r2SCAN+rVV10, averaged at 300 K predicts that cubic perovskite SnBaO3 has an average effective mass of holes of 1.92 m₀.
r2SCAN+rVV10, without spin-orbit coupling, averaged at 300 K, over all directions predicts that monoclinic RuNdSr2O6 (space group C2/m) has an average effective mass of holes of 4.96 m₀.
r2SCAN+rVV10, averaged at 300 K gives Ba2In2O5 (space group Ima2) an average effective mass of holes of 0.73 m₀.
r2SCAN+rVV10, without spin-orbit coupling, averaged at 300 K, over all directions predicts that Cu2MgSiTe4 (space group I-42m) has an average effective mass of holes of 0.53 m₀.
r2SCAN+rVV10, averaged at 300 K predicts that tetragonal GaZnAgTe3 (space group I-42d) has an average effective mass of holes of 0.53 m₀.
r2SCAN+rVV10, averaged at 300 K predicts that tetragonal Ba2S3 (space group I41md) has an average effective mass of holes of 1.36 m₀.
r2SCAN+rVV10, averaged at 300 K predicts that cubic ZrBaO3 (space group Pm-3m) has an average effective mass of holes of 2.00 m₀.
r2SCAN+rVV10, without spin-orbit coupling, averaged at 300 K, over all directions gives tetragonal Al3CuP2Se2 (space group P-4m2) an average effective mass of holes of 1.26 m₀.
r2SCAN+rVV10, averaged at 300 K gives tetragonal Zr3CaSr2O9 (space group P4/mmm) an average effective mass of holes of 2.00 m₀.
r2SCAN+rVV10, averaged at 300 K predicts that beta-VAgO3 (space group Cm) has an average effective mass of holes of 7.13 m₀.
r2SCAN, averaged at 300 K, over all directions gives orthorhombic AlNaP2S6 (space group Fdd2) an average effective mass of holes of 3.68 m₀.
r2SCAN+rVV10, without spin-orbit coupling, averaged at 300 K, over all directions predicts that BaSrCaMoO6 (space group F-43m) has an average effective mass of holes of 2.38 m₀.
r2SCAN, averaged at 300 K, over all directions predicts that tetragonal InScS3 (space group I41/amd) has an average effective mass of holes of 3.24 m₀.
r2SCAN+rVV10, averaged at 300 K predicts that tetragonal BeZnO2 (space group I-42d) has an average effective mass of holes of 1.92 m₀.
r2SCAN, averaged at 300 K, over all directions predicts that trigonal Cd4MgO5 (space group P3m1) has an average effective mass of holes of 2.21 m₀.
r2SCAN+rVV10, averaged at 300 K gives wolframite-type TaScO4 an average effective mass of holes of 3.49 m₀.
r2SCAN, averaged at 300 K, over all directions gives tetragonal VK3Se4 (space group I-42m) an average effective mass of holes of 13.48 m₀.
r2SCAN, averaged at 300 K, over all directions gives orthorhombic Ga2MgSiN4 (space group Pmn21) an average effective mass of holes of 1.23 m₀.
r2SCAN+rVV10, averaged at 300 K gives LiNbO3-type SnMgO3 an average effective mass of holes of 2.96 m₀.
r2SCAN, averaged at 300 K, over all directions gives tetragonal Bi2O2Se (space group I4/mmm) an average effective mass of holes of 0.68 m₀. When it is measured, the hole mass is 0.3 m_e (single crystal, transverse, ARPES).
r2SCAN, averaged at 300 K, over all directions gives tetragonal InBe2CuS4 (space group I-42m) an average effective mass of holes of 1.02 m₀.
r2SCAN+rVV10, averaged at 300 K predicts that NaNbO2F2 (space group P21/c) has an average effective mass of holes of 6.39 m₀.
r2SCAN+rVV10, without spin-orbit coupling, averaged at 300 K, over all directions predicts that bismutocolumbite (NbBiO4) has an average effective mass of holes of 3.56 m₀.
r2SCAN, averaged at 300 K, over all directions gives monoclinic AuBaO2 (space group C2/m) an average effective mass of holes of 1.27 m₀.
r2SCAN, averaged at 300 K, over all directions predicts that monoclinic GaAgOS (space group P21/c) has an average effective mass of holes of 1.48 m₀.
r2SCAN, averaged at 300 K, over all directions predicts that trigonal ScNaP2S6 (space group P-31c) has an average effective mass of holes of 2.29 m₀.
r2SCAN+rVV10, without spin-orbit coupling, averaged at 300 K, over all directions gives monoclinic AlCdSbS (space group Cc) an average effective mass of holes of 0.76 m₀.
r2SCAN+rVV10, averaged at 300 K gives inverse spinel SnZn2O4 (space group P4122) an average effective mass of holes of 3.39 m₀.
r2SCAN, averaged at 300 K, over all directions gives orthorhombic ReLi5N4 (space group Pmmn) an average effective mass of holes of 2.19 m₀.
r2SCAN+rVV10, without spin-orbit coupling, averaged at 300 K, over all directions predicts that K2PbBe2F8 (space group R-3m) has an average effective mass of holes of 5.15 m₀.
r2SCAN+rVV10, averaged at 300 K predicts that AgW2SbO8 (space group C2/m) has an average effective mass of holes of 1.86 m₀.
r2SCAN+rVV10, without spin-orbit coupling, averaged at 300 K, over all directions predicts that monoclinic SnAu2CdTe2Se2 (space group C2) has an average effective mass of holes of 0.74 m₀.